Computed values

HSE06 hybrid DFT run on YSc4N5 in C2/m, (100) surface, 4.7 Å film finished: theoretical bandgap energy = 0.00 eV
DFT (PBEsol) run on Zr2GeSiO8 in I-4, #82, Ta substituting for Zr (site 1 of 2), 1 out of 8 (remark: doubtful: it includes the strain energy of another functional's geometry) finished: substitution energy = 3.53 eV
DFT (PBE) run on Ni3Pd2Pt3Si4 in Pm, #6, Ge substituting for Si (next to 2 Ni, 1 Pd and 4 Pt), 1 out of 8 finished: a-axis lattice constant = 6.375 Å, b lattice parameter = 3.570 Å, lattice constant c = 7.219 Å, ⟨d⟩ from the doped site to its 7 NNs = 2.496 Å, atomic volume change ΔΩ/Ω0 = 1.120 %
PBE+D3(BJ) run on Mo4Se4TeS3 in Cm, #8, As substituting for Se (site 1 of 4), 1 out of 8 finished: substitution energy = 1.42 eV
DFT (PBE) run on SnSi2CGe2 in P3m1, #156, (11-20) facet, 7.5 Å thick layer finished: valence band maximum below the vacuum level = 4.58 eV
r2SCAN+SOC run on NbTaC2 in R-3m, #166, (11-20) facet, 9.4 Å thick layer (remark: doubtful) finished: density of states within about 0.2 eV of the Fermi energy = 0.336 states/eV per atom
DFT (PBE) run on rock-salt magnesium oxide, neutral vacancy on the O sublattice, 32-site supercell, μ_Mg at the Mg-rich limit finished: formation enthalpy = 1.24 eV
r2SCAN meta-GGA run on SnTiS3Se in P3m1, #156, Sb substituting for Se, 1 out of 4 (remark: doubtful: it includes the strain energy of another functional's geometry) finished: substitution energy = 1.98 eV
SCAN run on rubidium sulfide in Pnma, #62, (010) facet, 5.0 Å thick layer finished: CBM depth below vacuum = 0.69 eV
AM05 run on GaIn2AsP2 in Cc, #9 (remark: doubtful: it includes the strain energy of another functional's geometry) finished: formation energy referenced to the Cc phases of Ga3AsP2 and In3AsP2 = 11.03 meV per atom
r2SCAN meta-GGA run on MoSi4C5 in P3m1, #156, neutral vacancy on the Si sublattice (site 1 of 4), 40-atom host supercell finished: mean outward relaxation of the nearest neighbours around the defect = 0.201 Å, displacement d_max of the most displaced host atom = 0.259 Å
DFT (PBE) run on TaW3 in Fm-3m, (110) surface, 6.7 Å film finished: surface energy per unit area = 3.32 J m-2
DFT-LDA run on Zn3CdSeSTe2 in Cm, #8, Br substituting for S, 1 out of 4 (remark: doubtful: it includes the strain energy of another functional's geometry) finished: substitution energy = 1.08 eV
PET-OMat-S+D3(BJ) (machine-learned potential) run on Ti2Ge2SeS in P4mm, #99, neutral Ge on the Ti site (next to 4 Ge, 1 S and 4 Se), 24-atom simulation cell, with respect to the elemental phases finished: formation enthalpy = 3.64 eV
DFT (PBEsol) run on titanium disilicide, (001) film, roughly 7 Å in thickness, outermost Si sites occupied by V finished: density of states within about 0.2 eV of the Fermi energy = 1.235 states/eV per atom, DOS spin polarization near EF = -12.50 %, largest atomic spin magnetic moment = 1.067 μB
vdW-DF run on zinc-blende MgSe in F-43m finished: cell volume per atom = 28.2 A^3/atom
PET-OMat-S (machine-learned potential) run on L11 CoPt in R-3m finished: formation energy per atom = -0.04 eV atom⁻¹; vs experiment: CoPt (P4/mmm): formation enthalpy = -25 kJ/mol (thermochemical compilation)
SCAN run on B3 beryllium sulfide, (110) facet, 10.3 Å thick layer (remark: doubtful: it includes the strain energy of another functional's geometry) finished: surface energy per unit area = 0.73 J m-2
PBE+D3(BJ) run on silica in Cc, #9 (remark: doubtful: it includes the strain energy of another functional's geometry) finished: formation energy per atom = -2.73 eV atom⁻¹; vs experiment: formation enthalpy = -907.4 kJ/mol (298.15 K, assessed thermochemical data)
DFT-LDA run on SnPb2S3 in Immm, (010) surface, 8.8 Å film finished: surface energy per unit area = 0.39 J m-2
PBEsol+D3(BJ) run on InTlCs2F6 in Fm-3m, #225 finished: formation energy per atom = -2.69 eV atom⁻¹
DFT (PBEsol) run on Zr3CN in R32, #155 finished: a-axis lattice constant = 5.654 Å, lattice constant c = 15.77 Å
DFT (PBEsol) run on GaAs in P3m1, Al substituting for Ga, 1 in 18 finished: theoretical widest DOS gap near the Fermi level EF = 0.461 eV, theoretical energy gap between occupied and unoccupied states = 0.461 eV; vs experiment: undoped GaAs (phase not stated): band gap = 1.42 eV (298 K, direct, intrinsic)
MACE-MPA-0 (machine-learned potential) run on NbTiB4 in P6/mmm, #191, neutral vacancy on the Ti sublattice, 24-atom simulation cell, with respect to the elemental phases finished: formation enthalpy = 4.65 eV